First-principles data

Au2AgZn [Fm-3m], P = 16 GPa
functional: CHGNet 0.3.0 (machine-learned potential)
volume per atom: 15.5 Å^3/atom

CsYS2 [R-3m]
functional: PBEsol+U
volume per atom: 28.0 Å^3/atom

CrMo [Fd-3m]
functional: DFT-LDA
volume per atom: 13.0 Å^3/atom

Au2SnBi2 [P21/m]
functional: GGA-PBEsol
volume per atom: 26.0 Å^3/atom

V3S3SeTe2 [Cm]
functional: rVV10
volume per atom: 21.4 Å^3/atom

ZrNi4Ag [F-43m], +1.2% biaxial strain in the (001) plane
functional: PET-OMAD-S (machine-learned potential)
volume per atom: 13.0 Å^3/atom

Mo6PtRh [Pm-3]
functional: PET-OMAD-S (machine-learned potential)
volume per atom: 15.1 Å^3/atom

Bi2O2S [Pnnm], P = 12 GPa
functional: GGA-PBEsol
volume per atom: 15.7 Å^3/atom

HgTe [P42/mnm], +1% biaxial strain in the (001) plane
functional: GGA-PBEsol
volume per atom: 36.9 Å^3/atom
measured: unstrained HgTe (F-43m): volume 33.85 Å³/atom (diffraction)

Al5PN2Sb2 [Imm2]
functional: r²SCAN
volume per atom: 18.2 Å^3/atom

L12 Pt3In, uniaxial [111] strain of +1.5%
functional: SCAN+rVV10
volume per atom: 15.7 Å^3/atom
measured: unstrained Pt3In (Pm-3m): volume 15.86 Å³/atom (diffraction)

Sn9Si [R3m]
functional: GFN1-xTB (tight binding)
volume per atom: 32.9 Å^3/atom

ScNi2In [Fm-3m]
functional: AM05+SOC
volume per atom: 14.8 Å^3/atom

Bi2O3 [Fdd2]
functional: GGA-PBEsol
volume per atom: 23.7 Å^3/atom
measured: Bi2O3 (P-421c): volume 16.91 Å³/atom (diffraction)

HfSe [I41md]
functional: Hartree-Fock
volume per atom: 20.8 Å^3/atom

CsKH2 [R3m]
functional: mBEEF
volume per atom: 29.0 Å^3/atom